{"formula": "rhombohedral C2GeSi", "sg": "R3m", "case": "at 8 GPa", "xc": "rev-vdW-DF2", "calculated band gap [eV]": 0.0}
{"formula": "rhombohedral Mn2Cr3AlS8", "sg": "R-3m", "xc": "HISS", "calculated band gap [eV]": 2.4}
{"formula": "monoclinic CaTiAs2O8", "sg": "C2/m", "xc": "mBJ", "calculated band gap [eV]": 3.3}
{"formula": "CoPd3", "sg": "R-3m", "case": "at 5 GPa", "xc": "PBEsol", "calculated band gap [eV]": 0.0}
{"formula": "rhombohedral B7N5P2", "sg": "R3m", "case": "biaxially strained by +1.5% in the (11-20) plane, cell otherwise fixed", "xc": "PBEsol", "calculated band gap [eV]": 0.0}
{"formula": "orthorhombic CoNiCu3", "sg": "Imm2", "xc": "PBEsol", "calculated band gap [eV]": 0.0}
{"formula": "orthorhombic K2Li4SbAs", "sg": "Pmm2", "case": "biaxially strained by +2.25% in the (001) plane, cell otherwise fixed", "xc": "r²SCAN", "calculated band gap [eV]": 1.2}
{"formula": "rock-salt LuBi", "lab value": "band gap = 0 eV (metallic, no gap)", "xc": "r²SCAN", "calculated band gap [eV]": 0.0}
{"formula": "rhombohedral Mg2TiAu2Ga2", "sg": "R-3m", "xc": "SCAN+rVV10", "calculated band gap [eV]": 0.0}
{"formula": "HoSCl", "sg": "Pmmn", "case": "+1.5% uniaxial strain along [001]", "xc": "HSE06+D3(BJ)", "remark": "doubtful: the run may have ended in a false, metastable or unconverged electronic or spin state", "calculated band gap [eV]": 3.5}
{"formula": "tetragonal Ba2Ag4Sn3Bi", "sg": "P-4m2", "xc": "LAK", "calculated band gap [eV]": 0.0}
{"formula": "triclinic Cs2PbO2", "sg": "P-1", "xc": "B3PW91", "calculated band gap [eV]": 3.1}